NaAlSi7P2 (space group R3m), temperature: 300 by Boltzmann equation in PET-MAD, on a structure that the potential relaxed and DFT didn't → mean lattice thermal conductivity at 300 K by the Boltzmann equation in a learned potential 13.07 W/(m K), lattice thermal conductivity in its best direction at 300 K by the Boltzmann equation in a learned potential 18.74 W/(m K), lattice thermal conductivity in its worst direction at 300 K by the Boltzmann equation in a learned potential 1.73 W/(m K), ratio of the best direction's lattice thermal conductivity to the worst's at 300 K by the Boltzmann equation in a learned potential 10.84, mean lattice thermal conductivity with one isotope of each element at 300 K by the Boltzmann equation in a learned potential 13.30 W/(m K), mean width of the phonons, as a share of their frequency, at 300 K by the Boltzmann equation in a learned potential 0.73 %
potassium fluoride (KF) (space group Fm-3m), temperature: 300 by Boltzmann equation in PET-MAD, on a structure that the potential relaxed and DFT didn't → mean lattice thermal conductivity at 300 K by the Boltzmann equation in a learned potential 7.14 W/(m K), lattice thermal conductivity in its best direction at 300 K by the Boltzmann equation in a learned potential 7.14 W/(m K), lattice thermal conductivity in its worst direction at 300 K by the Boltzmann equation in a learned potential 7.14 W/(m K), ratio of the best direction's lattice thermal conductivity to the worst's at 300 K by the Boltzmann equation in a learned potential 1.00, mean lattice thermal conductivity with one isotope of each element at 300 K by the Boltzmann equation in a learned potential 7.19 W/(m K), mean width of the phonons, as a share of their frequency, at 300 K by the Boltzmann equation in a learned potential 3.62 %; vs expt.: thermal conductivity = 7.1 W/(m K) (NaCl structure, 298 K)
zinc tin antimonide (ZnSnSb2) (space group R32), temperature: 300 by Boltzmann equation in PET-MAD, on a structure that the potential relaxed and DFT didn't → mean lattice thermal conductivity at 300 K by the Boltzmann equation in a learned potential 1.74 W/(m K), lattice thermal conductivity in its best direction at 300 K by the Boltzmann equation in a learned potential 1.99 W/(m K), lattice thermal conductivity in its worst direction at 300 K by the Boltzmann equation in a learned potential 1.62 W/(m K), ratio of the best direction's lattice thermal conductivity to the worst's at 300 K by the Boltzmann equation in a learned potential 1.23, mean lattice thermal conductivity with one isotope of each element at 300 K by the Boltzmann equation in a learned potential 1.75 W/(m K), mean width of the phonons, as a share of their frequency, at 300 K by the Boltzmann equation in a learned potential 2.22 %; vs expt.: ZnSnSb2 (I-42d): thermal conductivity = 4.1 W/(m K) (polycrystal, 85% dense, 295 K, less the electrons' part, laser flash)
zinc metagermanate (ZnGeO3) (space group P6_3/mmc), temperature: 300 by Boltzmann equation in PET-MAD, on a structure that the potential relaxed and DFT didn't → mean lattice thermal conductivity at 300 K by the Boltzmann equation in a learned potential 4.42 W/(m K), lattice thermal conductivity in its best direction at 300 K by the Boltzmann equation in a learned potential 5.35 W/(m K), lattice thermal conductivity in its worst direction at 300 K by the Boltzmann equation in a learned potential 3.96 W/(m K), ratio of the best direction's lattice thermal conductivity to the worst's at 300 K by the Boltzmann equation in a learned potential 1.35, mean lattice thermal conductivity with one isotope of each element at 300 K by the Boltzmann equation in a learned potential 4.47 W/(m K), mean width of the phonons, as a share of their frequency, at 300 K by the Boltzmann equation in a learned potential 4.64 %
Bi2Nb3Te5 (space group R3m), temperature: 300 by Boltzmann equation in PET-MAD, on a structure that the potential relaxed and DFT didn't → mean lattice thermal conductivity at 300 K by the Boltzmann equation in a learned potential 5.09 W/(m K), lattice thermal conductivity in its best direction at 300 K by the Boltzmann equation in a learned potential 5.33 W/(m K), lattice thermal conductivity in its worst direction at 300 K by the Boltzmann equation in a learned potential 4.97 W/(m K), ratio of the best direction's lattice thermal conductivity to the worst's at 300 K by the Boltzmann equation in a learned potential 1.07, mean lattice thermal conductivity with one isotope of each element at 300 K by the Boltzmann equation in a learned potential 5.14 W/(m K), mean width of the phonons, as a share of their frequency, at 300 K by the Boltzmann equation in a learned potential 0.66 %
ZnBe31O32 (space group P-43m), temperature: 300 by Boltzmann equation in PET-MAD, on a structure that the potential relaxed and DFT didn't → mean lattice thermal conductivity at 300 K by the Boltzmann equation in a learned potential 81.63 W/(m K), lattice thermal conductivity in its best direction at 300 K by the Boltzmann equation in a learned potential 81.63 W/(m K), lattice thermal conductivity in its worst direction at 300 K by the Boltzmann equation in a learned potential 81.63 W/(m K), ratio of the best direction's lattice thermal conductivity to the worst's at 300 K by the Boltzmann equation in a learned potential 1.00, mean lattice thermal conductivity with one isotope of each element at 300 K by the Boltzmann equation in a learned potential 83.55 W/(m K), mean width of the phonons, as a share of their frequency, at 300 K by the Boltzmann equation in a learned potential 0.23 %
ZnAlAsS (space group R3m), temperature: 300 by Boltzmann equation in PET-MAD, on a structure that the potential relaxed and DFT didn't → mean lattice thermal conductivity at 300 K by the Boltzmann equation in a learned potential 18.62 W/(m K), lattice thermal conductivity in its best direction at 300 K by the Boltzmann equation in a learned potential 19.08 W/(m K), lattice thermal conductivity in its worst direction at 300 K by the Boltzmann equation in a learned potential 18.39 W/(m K), ratio of the best direction's lattice thermal conductivity to the worst's at 300 K by the Boltzmann equation in a learned potential 1.04, mean lattice thermal conductivity with one isotope of each element at 300 K by the Boltzmann equation in a learned potential 19.26 W/(m K), mean width of the phonons, as a share of their frequency, at 300 K by the Boltzmann equation in a learned potential 0.92 %
Cu2SeO4 (space group P2_13), temperature: 300 by Boltzmann equation in PET-MAD, on a structure that the potential relaxed and DFT didn't → mean lattice thermal conductivity at 300 K by the Boltzmann equation in a learned potential 0.86 W/(m K), lattice thermal conductivity in its best direction at 300 K by the Boltzmann equation in a learned potential 0.86 W/(m K), lattice thermal conductivity in its worst direction at 300 K by the Boltzmann equation in a learned potential 0.86 W/(m K), ratio of the best direction's lattice thermal conductivity to the worst's at 300 K by the Boltzmann equation in a learned potential 1.00, mean lattice thermal conductivity with one isotope of each element at 300 K by the Boltzmann equation in a learned potential 0.86 W/(m K), mean width of the phonons, as a share of their frequency, at 300 K by the Boltzmann equation in a learned potential 5.70 %
Zn2TaN3 (space group Imm2), temperature: 300 by Boltzmann equation in PET-MAD, on a structure that the potential relaxed and DFT didn't → mean lattice thermal conductivity at 300 K by the Boltzmann equation in a learned potential 44.40 W/(m K), lattice thermal conductivity in its best direction at 300 K by the Boltzmann equation in a learned potential 55.13 W/(m K), lattice thermal conductivity in its worst direction at 300 K by the Boltzmann equation in a learned potential 37.03 W/(m K), ratio of the best direction's lattice thermal conductivity to the worst's at 300 K by the Boltzmann equation in a learned potential 1.49, mean lattice thermal conductivity with one isotope of each element at 300 K by the Boltzmann equation in a learned potential 48.43 W/(m K), mean width of the phonons, as a share of their frequency, at 300 K by the Boltzmann equation in a learned potential 0.59 %
LaCuO3 (space group Pnma), temperature: 300 by Boltzmann equation in PET-MAD, on a structure that the potential relaxed and DFT didn't → mean lattice thermal conductivity at 300 K by the Boltzmann equation in a learned potential 6.07 W/(m K), lattice thermal conductivity in its best direction at 300 K by the Boltzmann equation in a learned potential 8.31 W/(m K), lattice thermal conductivity in its worst direction at 300 K by the Boltzmann equation in a learned potential 4.87 W/(m K), ratio of the best direction's lattice thermal conductivity to the worst's at 300 K by the Boltzmann equation in a learned potential 1.71, mean lattice thermal conductivity with one isotope of each element at 300 K by the Boltzmann equation in a learned potential 6.10 W/(m K), mean width of the phonons, as a share of their frequency, at 300 K by the Boltzmann equation in a learned potential 1.87 %
PbGaAlO4 (space group Cc), temperature: 300 by Boltzmann equation in PET-MAD, on a structure that the potential relaxed and DFT didn't → mean lattice thermal conductivity at 300 K by the Boltzmann equation in a learned potential 1.22 W/(m K), lattice thermal conductivity in its best direction at 300 K by the Boltzmann equation in a learned potential 1.43 W/(m K), lattice thermal conductivity in its worst direction at 300 K by the Boltzmann equation in a learned potential 0.99 W/(m K), ratio of the best direction's lattice thermal conductivity to the worst's at 300 K by the Boltzmann equation in a learned potential 1.44, mean lattice thermal conductivity with one isotope of each element at 300 K by the Boltzmann equation in a learned potential 1.22 W/(m K), mean width of the phonons, as a share of their frequency, at 300 K by the Boltzmann equation in a learned potential 4.94 %
copper tantalum telluride (Cu3TaTe4) (space group P-43m), temperature: 300 by Boltzmann equation in PET-MAD, on a structure that the potential relaxed and DFT didn't → mean lattice thermal conductivity at 300 K by the Boltzmann equation in a learned potential 5.80 W/(m K), lattice thermal conductivity in its best direction at 300 K by the Boltzmann equation in a learned potential 5.80 W/(m K), lattice thermal conductivity in its worst direction at 300 K by the Boltzmann equation in a learned potential 5.80 W/(m K), ratio of the best direction's lattice thermal conductivity to the worst's at 300 K by the Boltzmann equation in a learned potential 1.00, mean lattice thermal conductivity with one isotope of each element at 300 K by the Boltzmann equation in a learned potential 5.88 W/(m K), mean width of the phonons, as a share of their frequency, at 300 K by the Boltzmann equation in a learned potential 1.36 %
Sr3PtGe2Te3O18 (space group P312), temperature: 300 by Boltzmann equation in PET-MAD, on a structure that the potential relaxed and DFT didn't → mean lattice thermal conductivity at 300 K by the Boltzmann equation in a learned potential 5.82 W/(m K), lattice thermal conductivity in its best direction at 300 K by the Boltzmann equation in a learned potential 7.23 W/(m K), lattice thermal conductivity in its worst direction at 300 K by the Boltzmann equation in a learned potential 2.99 W/(m K), ratio of the best direction's lattice thermal conductivity to the worst's at 300 K by the Boltzmann equation in a learned potential 2.42, mean lattice thermal conductivity with one isotope of each element at 300 K by the Boltzmann equation in a learned potential 5.90 W/(m K), mean width of the phonons, as a share of their frequency, at 300 K by the Boltzmann equation in a learned potential 1.06 %
Li2ScMgSnSb (space group R3m), temperature: 300, grain: 50 by Boltzmann equation in PET-MAD, on a structure that the potential relaxed and DFT didn't → mean lattice thermal conductivity at 300 K by the Boltzmann equation in a learned potential 11.16 W/(m K), lattice thermal conductivity in its best direction at 300 K by the Boltzmann equation in a learned potential 11.48 W/(m K), lattice thermal conductivity in its worst direction at 300 K by the Boltzmann equation in a learned potential 10.50 W/(m K), ratio of the best direction's lattice thermal conductivity to the worst's at 300 K by the Boltzmann equation in a learned potential 1.09, mean lattice thermal conductivity with one isotope of each element at 300 K by the Boltzmann equation in a learned potential 11.52 W/(m K), mean width of the phonons, as a share of their frequency, at 300 K by the Boltzmann equation in a learned potential 1.44 %
SrCaHgSbAs (space group Cmc21), temperature: 300 by Boltzmann equation in PET-MAD, on a structure that the potential relaxed and DFT didn't → mean lattice thermal conductivity at 300 K by the Boltzmann equation in a learned potential 1.00 W/(m K), lattice thermal conductivity in its best direction at 300 K by the Boltzmann equation in a learned potential 1.37 W/(m K), lattice thermal conductivity in its worst direction at 300 K by the Boltzmann equation in a learned potential 0.76 W/(m K), ratio of the best direction's lattice thermal conductivity to the worst's at 300 K by the Boltzmann equation in a learned potential 1.79, mean lattice thermal conductivity with one isotope of each element at 300 K by the Boltzmann equation in a learned potential 1.01 W/(m K), mean width of the phonons, as a share of their frequency, at 300 K by the Boltzmann equation in a learned potential 3.02 %
CsLaS2 (space group R-3m), temperature: 300 by Boltzmann equation in PET-MAD, on a structure that the potential relaxed and DFT didn't → mean lattice thermal conductivity at 300 K by the Boltzmann equation in a learned potential 2.97 W/(m K), lattice thermal conductivity in its best direction at 300 K by the Boltzmann equation in a learned potential 3.39 W/(m K), lattice thermal conductivity in its worst direction at 300 K by the Boltzmann equation in a learned potential 2.13 W/(m K), ratio of the best direction's lattice thermal conductivity to the worst's at 300 K by the Boltzmann equation in a learned potential 1.59, mean lattice thermal conductivity with one isotope of each element at 300 K by the Boltzmann equation in a learned potential 2.97 W/(m K), mean width of the phonons, as a share of their frequency, at 300 K by the Boltzmann equation in a learned potential 1.87 %
LuOs3IrP12 (space group R-3), temperature: 300 by Boltzmann equation in PET-MAD, on a structure that the potential relaxed and DFT didn't → mean lattice thermal conductivity at 300 K by the Boltzmann equation in a learned potential 3.01 W/(m K), lattice thermal conductivity in its best direction at 300 K by the Boltzmann equation in a learned potential 3.29 W/(m K), lattice thermal conductivity in its worst direction at 300 K by the Boltzmann equation in a learned potential 2.87 W/(m K), ratio of the best direction's lattice thermal conductivity to the worst's at 300 K by the Boltzmann equation in a learned potential 1.15, mean lattice thermal conductivity with one isotope of each element at 300 K by the Boltzmann equation in a learned potential 3.03 W/(m K), mean width of the phonons, as a share of their frequency, at 300 K by the Boltzmann equation in a learned potential 2.69 %
BaSnO3 (space group Pm-3m), temperature: 300 by Boltzmann equation in PET-MAD, on a structure that the potential relaxed and DFT didn't → mean lattice thermal conductivity at 300 K by the Boltzmann equation in a learned potential 8.98 W/(m K), lattice thermal conductivity in its best direction at 300 K by the Boltzmann equation in a learned potential 8.98 W/(m K), lattice thermal conductivity in its worst direction at 300 K by the Boltzmann equation in a learned potential 8.98 W/(m K), ratio of the best direction's lattice thermal conductivity to the worst's at 300 K by the Boltzmann equation in a learned potential 1.00, mean lattice thermal conductivity with one isotope of each element at 300 K by the Boltzmann equation in a learned potential 9.08 W/(m K), mean width of the phonons, as a share of their frequency, at 300 K by the Boltzmann equation in a learned potential 2.11 %; vs expt.: thermal conductivity = 9.7 W/(m K) (polycrystal, 95% dense, 295 K, from thermal diffusivity and heat capacity)
Ru2GeSi (space group P2_1), temperature: 300 by Boltzmann equation in PET-MAD, on a structure that the potential relaxed and DFT didn't → mean lattice thermal conductivity at 300 K by the Boltzmann equation in a learned potential 6.55 W/(m K), lattice thermal conductivity in its best direction at 300 K by the Boltzmann equation in a learned potential 6.72 W/(m K), lattice thermal conductivity in its worst direction at 300 K by the Boltzmann equation in a learned potential 6.22 W/(m K), ratio of the best direction's lattice thermal conductivity to the worst's at 300 K by the Boltzmann equation in a learned potential 1.08, mean lattice thermal conductivity with one isotope of each element at 300 K by the Boltzmann equation in a learned potential 6.69 W/(m K), mean width of the phonons, as a share of their frequency, at 300 K by the Boltzmann equation in a learned potential 1.20 %
ZnSnP2 (space group I-42d), temperature: 300, grain: 20 by Boltzmann equation in PET-MAD, on a structure that the potential relaxed and DFT didn't → mean lattice thermal conductivity at 300 K by the Boltzmann equation in a learned potential 35.02 W/(m K), lattice thermal conductivity in its best direction at 300 K by the Boltzmann equation in a learned potential 35.09 W/(m K), lattice thermal conductivity in its worst direction at 300 K by the Boltzmann equation in a learned potential 34.88 W/(m K), ratio of the best direction's lattice thermal conductivity to the worst's at 300 K by the Boltzmann equation in a learned potential 1.01, mean lattice thermal conductivity with one isotope of each element at 300 K by the Boltzmann equation in a learned potential 40.16 W/(m K), mean width of the phonons, as a share of their frequency, at 300 K by the Boltzmann equation in a learned potential 0.43 %; vs expt.: thermal conductivity = 4.2 W/(m K) (polycrystal, 300 K, flash thermal diffusivity)
RbBa3Ce3PaAs8 (space group R-3m), temperature: 300 by Boltzmann equation in PET-OMat, on a structure that the potential relaxed and DFT didn't → mean lattice thermal conductivity at 300 K by the Boltzmann equation in a learned potential 3.61 W/(m K), lattice thermal conductivity in its best direction at 300 K by the Boltzmann equation in a learned potential 4.41 W/(m K), lattice thermal conductivity in its worst direction at 300 K by the Boltzmann equation in a learned potential 3.21 W/(m K), ratio of the best direction's lattice thermal conductivity to the worst's at 300 K by the Boltzmann equation in a learned potential 1.37, mean lattice thermal conductivity with one isotope of each element at 300 K by the Boltzmann equation in a learned potential 3.63 W/(m K), mean width of the phonons, as a share of their frequency, at 300 K by the Boltzmann equation in a learned potential 0.94 %
KNaNb2O4 (space group P-3m1), temperature: 300 by Boltzmann equation in PET-MAD, on a structure that the potential relaxed and DFT didn't → mean lattice thermal conductivity at 300 K by the Boltzmann equation in a learned potential 24.72 W/(m K), lattice thermal conductivity in its best direction at 300 K by the Boltzmann equation in a learned potential 33.70 W/(m K), lattice thermal conductivity in its worst direction at 300 K by the Boltzmann equation in a learned potential 6.78 W/(m K), ratio of the best direction's lattice thermal conductivity to the worst's at 300 K by the Boltzmann equation in a learned potential 4.97, mean lattice thermal conductivity with one isotope of each element at 300 K by the Boltzmann equation in a learned potential 25.07 W/(m K), mean width of the phonons, as a share of their frequency, at 300 K by the Boltzmann equation in a learned potential 0.79 %
YAM (Y4Al2O9) (space group P2_1/c), temperature: 300 by Boltzmann equation in PET-MAD, on a structure that the potential relaxed and DFT didn't → mean lattice thermal conductivity at 300 K by the Boltzmann equation in a learned potential 3.11 W/(m K), lattice thermal conductivity in its best direction at 300 K by the Boltzmann equation in a learned potential 3.80 W/(m K), lattice thermal conductivity in its worst direction at 300 K by the Boltzmann equation in a learned potential 2.55 W/(m K), ratio of the best direction's lattice thermal conductivity to the worst's at 300 K by the Boltzmann equation in a learned potential 1.49, mean lattice thermal conductivity with one isotope of each element at 300 K by the Boltzmann equation in a learned potential 3.11 W/(m K), mean width of the phonons, as a share of their frequency, at 300 K by the Boltzmann equation in a learned potential 2.59 %
BaCdS2 (space group Pbca), temperature: 300 by Boltzmann equation in PET-MAD, on a structure that the potential relaxed and DFT didn't → mean lattice thermal conductivity at 300 K by the Boltzmann equation in a learned potential 1.64 W/(m K), mean lattice thermal conductivity with one isotope of each element at 300 K by the Boltzmann equation in a learned potential 1.65 W/(m K), mean width of the phonons, as a share of their frequency, at 300 K by the Boltzmann equation in a learned potential 3.19 %, share of the lattice thermal conductivity that is tunnelling between modes at 300 K by the Boltzmann equation in a learned potential 23.99 %, share of the heat-carrying phonons' scattering that is by four-phonon collisions at 300 K by the Boltzmann equation in a learned potential 6.1 %, free path beyond which half of the heat is carried at 300 K by the Boltzmann equation in a learned potential 24.7 nm
HgPtO3 (space group Pmma), temperature: 300 by Boltzmann equation in PET-MAD, on a structure that the potential relaxed and DFT didn't → mean lattice thermal conductivity at 300 K by the Boltzmann equation in a learned potential 17.08 W/(m K), lattice thermal conductivity in its best direction at 300 K by the Boltzmann equation in a learned potential 26.73 W/(m K), lattice thermal conductivity in its worst direction at 300 K by the Boltzmann equation in a learned potential 7.31 W/(m K), ratio of the best direction's lattice thermal conductivity to the worst's at 300 K by the Boltzmann equation in a learned potential 3.66, mean lattice thermal conductivity with one isotope of each element at 300 K by the Boltzmann equation in a learned potential 17.25 W/(m K), mean width of the phonons, as a share of their frequency, at 300 K by the Boltzmann equation in a learned potential 1.03 %
SLAO (SrLaAlO4) (space group I4mm), temperature: 300 by Boltzmann equation in PET-MAD, on a structure that the potential relaxed and DFT didn't → mean lattice thermal conductivity at 300 K by the Boltzmann equation in a learned potential 7.74 W/(m K), lattice thermal conductivity in its best direction at 300 K by the Boltzmann equation in a learned potential 8.94 W/(m K), lattice thermal conductivity in its worst direction at 300 K by the Boltzmann equation in a learned potential 5.33 W/(m K), ratio of the best direction's lattice thermal conductivity to the worst's at 300 K by the Boltzmann equation in a learned potential 1.68, mean lattice thermal conductivity with one isotope of each element at 300 K by the Boltzmann equation in a learned potential 7.75 W/(m K), mean width of the phonons, as a share of their frequency, at 300 K by the Boltzmann equation in a learned potential 2.50 %; vs expt.: SrLaAlO4 (I4/mmm): thermal conductivity = 6.1 W/(m K) (single crystal, Yb-doped laser crystal)
Sn2GeO6 (space group P4_2/mnm), temperature: 300 by Boltzmann equation in PET-MAD, on a structure that the potential relaxed and DFT didn't → mean lattice thermal conductivity at 300 K by the Boltzmann equation in a learned potential 28.14 W/(m K), lattice thermal conductivity in its best direction at 300 K by the Boltzmann equation in a learned potential 29.97 W/(m K), lattice thermal conductivity in its worst direction at 300 K by the Boltzmann equation in a learned potential 27.22 W/(m K), ratio of the best direction's lattice thermal conductivity to the worst's at 300 K by the Boltzmann equation in a learned potential 1.10, mean lattice thermal conductivity with one isotope of each element at 300 K by the Boltzmann equation in a learned potential 29.54 W/(m K), mean width of the phonons, as a share of their frequency, at 300 K by the Boltzmann equation in a learned potential 0.92 %
LiMgTiTaIr4 (space group P4/mmm), temperature: 300 by Boltzmann equation in PET-MAD, on a structure that the potential relaxed and DFT didn't → mean lattice thermal conductivity at 300 K by the Boltzmann equation in a learned potential 12.72 W/(m K), lattice thermal conductivity in its best direction at 300 K by the Boltzmann equation in a learned potential 13.05 W/(m K), lattice thermal conductivity in its worst direction at 300 K by the Boltzmann equation in a learned potential 12.06 W/(m K), ratio of the best direction's lattice thermal conductivity to the worst's at 300 K by the Boltzmann equation in a learned potential 1.08, mean lattice thermal conductivity with one isotope of each element at 300 K by the Boltzmann equation in a learned potential 12.94 W/(m K), mean width of the phonons, as a share of their frequency, at 300 K by the Boltzmann equation in a learned potential 0.55 %
MnIr2O4 (space group Fd-3m), temperature: 300 by Boltzmann equation in PET-OMat, on a structure that the potential relaxed and DFT didn't → mean lattice thermal conductivity at 300 K by the Boltzmann equation in a learned potential 29.10 W/(m K), lattice thermal conductivity in its best direction at 300 K by the Boltzmann equation in a learned potential 29.10 W/(m K), lattice thermal conductivity in its worst direction at 300 K by the Boltzmann equation in a learned potential 29.10 W/(m K), ratio of the best direction's lattice thermal conductivity to the worst's at 300 K by the Boltzmann equation in a learned potential 1.00, mean lattice thermal conductivity with one isotope of each element at 300 K by the Boltzmann equation in a learned potential 29.35 W/(m K), mean width of the phonons, as a share of their frequency, at 300 K by the Boltzmann equation in a learned potential 0.35 %
LaMoN3 (space group C2/c), temperature: 300 by Boltzmann equation in PET-MAD, on a structure that the potential relaxed and DFT didn't → mean lattice thermal conductivity at 300 K by the Boltzmann equation in a learned potential 0.85 W/(m K), lattice thermal conductivity in its best direction at 300 K by the Boltzmann equation in a learned potential 1.14 W/(m K), lattice thermal conductivity in its worst direction at 300 K by the Boltzmann equation in a learned potential 0.66 W/(m K), ratio of the best direction's lattice thermal conductivity to the worst's at 300 K by the Boltzmann equation in a learned potential 1.72, mean lattice thermal conductivity with one isotope of each element at 300 K by the Boltzmann equation in a learned potential 0.85 W/(m K), mean width of the phonons, as a share of their frequency, at 300 K by the Boltzmann equation in a learned potential 6.42 %
Au4Ga3RhO8 (space group P63/mmc), temperature: 300, grain: 50 by Boltzmann equation in PET-MAD, on a structure that the potential relaxed and DFT didn't → mean lattice thermal conductivity at 300 K by the Boltzmann equation in a learned potential 18.67 W/(m K), lattice thermal conductivity in its best direction at 300 K by the Boltzmann equation in a learned potential 22.83 W/(m K), lattice thermal conductivity in its worst direction at 300 K by the Boltzmann equation in a learned potential 16.59 W/(m K), ratio of the best direction's lattice thermal conductivity to the worst's at 300 K by the Boltzmann equation in a learned potential 1.38, mean lattice thermal conductivity with one isotope of each element at 300 K by the Boltzmann equation in a learned potential 19.41 W/(m K), mean width of the phonons, as a share of their frequency, at 300 K by the Boltzmann equation in a learned potential 1.34 %
Mn2TiO6 (space group P-31m), temperature: 300 by Boltzmann equation in PET-OMat, on a structure that the potential relaxed and DFT didn't → mean lattice thermal conductivity at 300 K by the Boltzmann equation in a learned potential 9.21 W/(m K), lattice thermal conductivity in its best direction at 300 K by the Boltzmann equation in a learned potential 9.69 W/(m K), lattice thermal conductivity in its worst direction at 300 K by the Boltzmann equation in a learned potential 8.25 W/(m K), ratio of the best direction's lattice thermal conductivity to the worst's at 300 K by the Boltzmann equation in a learned potential 1.17, mean lattice thermal conductivity with one isotope of each element at 300 K by the Boltzmann equation in a learned potential 9.25 W/(m K), mean width of the phonons, as a share of their frequency, at 300 K by the Boltzmann equation in a learned potential 1.60 %